Simulation summary

GFN1-xTB (tight binding) run on beta-Sn in I41/amd, no. 141 finished: mean atomic volume = 22 Å3/atom [lab value: volume = 27.06 Å³/atom (298 K, diffraction)]